Computed values

Q: What does HSE06 hybrid DFT give for the (11-20) surface of KScO2 (P63/mmc) (4.8 Å film)?
A: The calculated band gap is 3.21 eV.

Q: What does rVV10 give for Sb8Se3 (C2/m, No. 12)?
A: The density of states within about 0.4 eV of the Fermi level is 0.180 states/eV per atom.

Q: What does EV93 give for VNbS4 (C2/m, No. 12)?
A: The density of states within about 0.4 eV of the Fermi level is 0.349 states/eV per atom, the spin polarisation near the Fermi level is -51.37 % and the largest spin moment on one atom is 1.125 μB.

Task: estimate the r2SCAN meta-GGA result for the (100) surface of CoPTe (Pca21) (5.8 Å film).
Answer: electron affinity 4.57 eV

Q: What does DFT-LDA give for the (11-20) surface of Zn2TlCsSb2 (P-3m1, No. 164) (6.8 Å thick film) (remark: doubtful: it includes the strain energy of another functional's geometry)?
A: The surface energy is 0.44 J/m².

Task: estimate the r2SCAN meta-GGA result for Au_Pt (next to 3 Ge, 5 Pt and 2 Si) in Pt6Ge3Si (C2/m, No. 12) (1/18 substitution).
Answer: substitution energy 1.01 eV

Q: What does r2SCAN meta-GGA give for N_O (next to 6 Ba) in NiBa3O4 (R-3c, No. 167) (1/16 substitution) (remark: doubtful)?
A: The substitution energy is 5.41 eV.

Task: estimate the r2SCAN meta-GGA result for Pb substituting for Zr (14-fold site) in Zr3AlN (Cmcm) (5.56% Pb).
Answer: lattice constant a 3.330 Å, lattice constant b 11.61 Å, lattice constant c 9.120 Å, mean distance from the doped site to its 2 nearest neighbours 2.529 Å and change in volume per atom 0.752 %

Task: estimate the r2SCAN meta-GGA result for Co_Cd in CdAg2SiS4 (Pmn2_1, No. 31) (1/4 substitution).
Answer: net spin moment of the cell 3 μB and largest spin moment on one atom 2.407 μB

Q: What does HISS give for In2La4O (I4/mmm, No. 139)?
A: The calculated band gap is 0.00 eV.

Task: estimate the r2SCAN+SOC result for the (11-20) surface of AlRuZr4C2 (P-6m2, No. 187) (6.5 Å thick film).
Answer: work function 3.05 eV

Q: What does PET-OMat-S (machine-learned potential) give for Fe_P in chalcopyrite-type CuPN2 (1/8 substitution)?
A: The substitution energy is 1.66 eV.

Q: What does HSE06 hybrid DFT give for the (110) surface of AuPdZr4 (P4/mmm, No. 123) (4.7 Å thick film)?
A: The work function is 3.89 eV.

Task: estimate the optPBE-vdW result for neutral C_i in Ga4Pt6Sr (P-6m2, No. 187) (33-site supercell, all Δμ = 0 relative to the elemental phases) (remark: doubtful: it includes the strain energy of another functional's geometry).
Answer: defect formation energy 3.57 eV

Task: estimate the r2SCAN meta-GGA result for Ni2CoMgC (P4/mmm, No. 123).
Answer: density of states within about 0.4 eV of the Fermi level 0.602 states/eV per atom

Q: What does HSE06+D3(BJ) give for an isolated sheet of Au2BrI (P4_2cm, No. 101) (1 ML) (remark: doubtful)?
A: The ionization potential is 5.42 eV.

Task: estimate the HSE06 hybrid DFT result for Pb_Hg (site 2 of 4) in BiHg4S2Cl5 (P2_1, No. 4) (1/8 substitution).
Answer: calculated widest gap near the Fermi level 2.865 eV and calculated gap between filled and empty levels 2.865 eV
In experiments on undoped BiHg4S2Cl5 (P21), the band gap is 2.52 eV (powder, diffuse reflectance).

Task: estimate the HSE06 hybrid DFT result for H substituting for O (next to 1 Ti) in Ba3ZrTi2O9 (Amm2) (1 in 18) (remark: doubtful: it includes the strain energy of another functional's geometry).
Answer: substitution energy 4.83 eV

Q: What does DFT-LDA give for neutral N_i in Nb3TiC3 (R3m, No. 160) (supercell size: 28 atoms)?
A: The density of states within about 0.4 eV of the Fermi level is 0.354 states/eV per atom.

Task: estimate the TM result for a (010) film of Mg3In2Ga (about 14 Å thick ({110} on the underlying tetragonal axes), with Ge for the outermost Ga) (remark: doubtful).
Answer: density of states within about 0.2 eV of the Fermi level 0.386 states/eV per atom

Q: What does vdW-DF-cx give for a neutral Te vacancy (site 1 of 3) in Hf5Se7Te3 (Cm) (30-atom cell, from the pure elements) (remark: doubtful: it includes the strain energy of another functional's geometry)?
A: The defect formation energy is 3.18 eV.

Task: estimate the HSE06 hybrid DFT result for Na4K2Cs2TeSe3 (Pm, No. 6).
Answer: volume 33.4 Å³ per atom

Q: What does HSE06 hybrid DFT give for Ga_Al in AlCuRh2 (P4/mmm, No. 123) (1/8 substitution) (remark: doubtful: it includes the strain energy of another functional's geometry)?
A: The substitution energy is 0.69 eV.

Q: What does GGA-PBEsol give for the (010) surface of AuBaSbSe3 (P2_1/m, No. 11) (6.1 Å thick film)?
A: The calculated smallest direct gap is 0.935 eV.

Task: estimate the r2SCAN meta-GGA result for the (11-20) surface of LaRuSbO6 (P312) (5.3 Å film).
Answer: surface energy 1.06 J/m²

Q: What does vdW-DF2 give for PbSnPt6 (P4/mmm, No. 123)?
A: The density of states within about 0.4 eV of the Fermi level is 0.456 states/eV per atom and the energy of mixing from Pt3Sn and Pt3Pb in the Pm-3m structure is 0.808 meV/atom.

Task: estimate the PET-OMAD-S (machine-learned potential) result for AlGa4N2As3 (R3m, No. 160).
Answer: energy of formation -0.22 eV per atom

Q: What does HSE06 hybrid DFT give for the (10-11) surface of Ta2SrO6 (P-31m, No. 162) (10.4 Å thick film)?
A: The electron affinity is 2.18 eV.

Task: estimate the r2SCAN meta-GGA result for As_P in Ti4P3 (I-43d, No. 220) (1/12 substitution).
Answer: density of states within about 0.4 eV of the Fermi level 0.670 states/eV per atom

Task: estimate the HSE06 hybrid DFT result for Hf4Sb2AsP (P-3m1, No. 164).
Answer: calculated band gap 0.00 eV

Task: estimate the PBEsol+DMFT result for neutral Sc_Ru in CoRu3Sc2 (R-3m, No. 166) (supercell size: 24 atoms).
Answer: largest lasting moment of a d shell in the paramagnet 0.415 μB and largest instantaneous moment of a d shell 1.531 μB

Q: What does DFT-LDA give for neutral In_P in GaInPSb (I2_12_12_1, No. 24) (supercell size: 32 atoms)?
A: The calculated gap between filled and empty levels is 0.000 eV.